{"compound": "CoPtNi2Si4", "space_group": "Pm", "method": "WC", "density of states within about 0.2 eV of the Fermi level [states/eV per atom]": 0.281}
{"compound": "zinc-blende copper(I) bromide", "system": "started as I-4m2", "lab value": "band gap 2.94 eV (298 K)", "method": "PBE0", "calculated band gap [eV]": 2.37}
{"compound": "MnB2O4", "space_group": "C2/c, monoclinic", "method": "PBE+U", "volume [Å³ per atom]": 8.7}
{"compound": "trigonal Te", "space_group": "P3121", "lab value": "band gap 0.33 eV (298 K)", "method": "SCAN", "calculated smallest direct gap [eV]": 0.176}
{"compound": "Sc2In2GaN5", "space_group": "R3m", "method": "DFT-LDA", "energy of formation [eV per atom]": -0.96}
{"compound": "Sn3Ge3N8", "space_group": "Imm2", "method": "HSE06@PBE", "calculated smallest direct gap [eV]": 1.260}
{"compound": "rock-salt cesium iodide", "lab value": "CsI (B2 (CsCl type), Pm-3m): band gap 6.4 eV (at zero pressure)", "method": "PBE0@PBE", "calculated smallest direct gap [eV]": 5.707}
{"compound": "zinc-blende iron mononitride", "space_group": "F-43m, cubic", "system": "+1% biaxial strain in the (001) plane", "method": "PET-OMat-S (machine-learned potential)", "energy relative to the unstrained cell [meV/atom]": 0.780, "mean in-plane stress, positive in tension [GPa]": 1.619}
{"compound": "ZnSnS2", "space_group": "Pm", "method": "GGA-PBEsol", "energy of formation [eV per atom]": -0.50}
{"compound": "GeSi5", "space_group": "I-4m2, tetragonal", "system": "-2.25% biaxial strain in the (001) plane", "method": "HSE06@PBE", "calculated smallest direct gap [eV]": 1.303}
{"compound": "AuAl2Bi2", "space_group": "C2/c, monoclinic", "system": "+1% uniaxial strain along [001]", "method": "GGA-PBEsol", "density of states within about 0.2 eV of the Fermi level [states/eV per atom]": 0.368, "energy relative to the unstrained cell [meV/atom]": 0.777, "uniaxial stress, positive in tension [GPa]": 0.744}
{"compound": "vanadium aluminum carbide MAX phase", "space_group": "P63/mmc, hexagonal", "system": "+3% uniaxial strain along [0001]", "method": "revTPSS", "density of states within about 0.2 eV of the Fermi level [states/eV per atom]": 0.563}
{"compound": "PbGe2ZrTe5", "space_group": "P3m1, trigonal", "method": "MS2", "density of states within about 0.2 eV of the Fermi level [states/eV per atom]": 0.213}
{"compound": "Ta6C2N", "space_group": "P312, trigonal", "system": "+1.5% biaxial strain in the (0001) plane", "method": "GGA-PBE", "volume [Å³ per atom]": 14.0}
{"compound": "gallium nitride (GaN)", "space_group": "P-6m2, hexagonal", "lab value": "GaN (P63mc): density 6.15 g/cm³ (298 K)", "method": "GGA-PBE", "density [g/cm³]": 6.709, "mean distance to the nearest neighbour [Å]": 2.185, "lattice constant a [Å]": 2.984, "lattice constant c [Å]": 2.688, "shortest distance from Ga to another atom [Å]": 2.185}
{"compound": "HfSnS2Se2", "space_group": "Pm", "system": "+2% uniaxial strain along [001], other dimensions held", "method": "PBE+D3(BJ)", "mean distance to the nearest neighbour [Å]": 2.583, "shortest distance from Hf to its first shell of neighbours [Å]": 2.491, "longest distance from Hf to its first shell of neighbours [Å]": 2.767}
{"compound": "MnSbS3", "space_group": "R-3, rhombohedral", "method": "rVV10", "mean electron mass [electron masses]": 0.83}
{"compound": "YAlGa2N4", "space_group": "I-4, tetragonal", "system": "+1.6% uniaxial strain along [001]", "method": "mBJ", "calculated band gap [eV]": 3.23}
{"compound": "ordered TiGe0.25Si1.75", "space_group": "C2, monoclinic", "system": "-2.4% uniaxial strain along [010]", "method": "GGA-PBEsol", "volume [Å³ per atom]": 13.7}
{"compound": "MoReS2Se2", "space_group": "P-6m2, hexagonal", "system": "+1.6% biaxial strain in the (0001) plane", "method": "DFT-LDA", "density of states within about 0.2 eV of the Fermi level [states/eV per atom]": 0.465}
{"compound": "ZrMnC", "space_group": "I-4m2", "method": "GGA-PBEsol", "volume [Å³ per atom]": 13.2}
{"compound": "CoNi3Si8", "space_group": "Cmmm", "system": "+4.5% uniaxial strain along [010], other dimensions held", "method": "GGA-PBEsol", "remark": "doubtful", "energy relative to the unstrained cell [meV/atom]": 16.83}
{"compound": "cupric oxide (CuO)", "space_group": "P42/mmc, tetragonal", "lab value": "CuO (C2/c): shear modulus 47 GPa (polycrystal, measured elastic data extrapolated to full density), Young's modulus 125 GPa (polycrystal, measured elastic data extrapolated to full density)", "method": "SevenNet-l3i5 (machine-learned potential)", "shear modulus (Hill average) [GPa]": 22.30, "Young's modulus (Hill average) [GPa]": 63.52, "elastic constant C11 [GPa]": 196.1, "elastic constant C12 [GPa]": 70.03, "elastic constant C13 [GPa]": 118.7, "elastic constant C33 [GPa]": 318.2}
{"compound": "cubic perovskite LaScO3", "space_group": "Pm-3m", "lab value": "LaScO3 (Pnma): volume 13.31 Å³/atom (diffraction)", "method": "rev-vdW-DF2", "volume [Å³ per atom]": 13.3}
{"compound": "cobalt aluminide (CoAl)", "space_group": "Pmm2, orthorhombic", "system": "-1.5% uniaxial strain along [001]", "method": "GGA-PBE", "volume [Å³ per atom]": 12.2}
{"compound": "GaS", "space_group": "R-3m", "method": "vdW-DF-cx", "elastic constant C33 [GPa]": 40.22, "elastic constant C44 [GPa]": 12.18}
{"compound": "fergusonite yttrium tantalate", "space_group": "C2/c, monoclinic", "lab value": "formation enthalpy -2067 kJ/mol (powder, 298 K, oxide melt solution calorimetry)", "method": "r²SCAN", "remark": "doubtful: it includes the strain energy of another functional's geometry", "energy of formation [eV per atom]": -3.60}
{"compound": "PdCuSn2", "space_group": "P-3m1", "method": "WC", "density of states within about 0.4 eV of the Fermi level [states/eV per atom]": 0.373}
{"compound": "Co3NiCu3Hg", "space_group": "P-6m2", "method": "PET-OMat-S (machine-learned potential)", "lowest optical phonon at the zone centre (negative if imaginary) [cm⁻¹]": 65.52}
{"compound": "HfZr3O8", "space_group": "P-4m2", "system": "+0.8% biaxial strain in the (110) plane", "method": "GGA-PBEsol", "lattice constant a [Å]": 3.588, "lattice constant c [Å]": 10.42, "density [g/cm³]": 7.181, "mean distance to the nearest neighbour [Å]": 2.071, "shortest distance from Zr to its first shell of neighbours [Å]": 2.072, "longest distance from Zr to its first shell of neighbours [Å]": 2.073}
{"compound": "Ti4CN3", "space_group": "Cmmm, orthorhombic", "system": "+3.6% uniaxial strain along [001], other dimensions held", "method": "DFT-LDA", "density of states within about 0.2 eV of the Fermi level [states/eV per atom]": 0.397}
{"compound": "Ge5Si3", "space_group": "R3m", "system": "+0.75% uniaxial strain along [0001]", "method": "LAK", "hole mass (harmonic mean over directions) [m_e]": 0.138}